{"compound": "CrAgSe2", "space_group": "R3m", "system": "(11-20)-plane biaxial strain: -1.5%", "method": "PET-OMat-S (machine-learned potential)", "volume [Å³ per atom]": 21.2, "expt.": "unstrained CrAgSe2 (R3m): volume = 20.74 Å³/atom (300 K, diffraction)"}